Computed values

formula & symmetry & system & method & computed band gap [eV] & measured \\
\hline
rhombohedral InKSe₂ & R3̄m & - & HSE06 & 1.97 & InKSe2 (C2/c): band gap = 2.71 eV (film, UV/visible spectroscopy) \\
monoclinic HgPb₅Se₆ & C2/m & - & HSE06 & 0.68 & - \\
monoclinic PbGe₂Se₃ & P2₁/m & at the lattice parameters of PbSn₂Se₃ & M06-SX & 0.66 & - \\
Ag2ZnSnSTe3 & Cm & +2% biaxial strain in the (001) plane & mTASK & 0.35 & - \\
hexagonal Ag₂Lu & P6/mmm & at the lattice parameters of LuIn₂ & HSE06 & 0.00 & - \\
NaLiSnTeO6 & R3 & - & DD-PBE0 & 5.95 & - \\
tetragonal CuPt₅Si & P4/mmm & at the lattice parameters of Pt₅AgSi & HISS+SOC & 0.00 & - \\
trigonal Ir₂TeSeF₂ & P3m1 & 25% unlike-species pairs, P3m1 ordering & HSE06 & 0.00 & - \\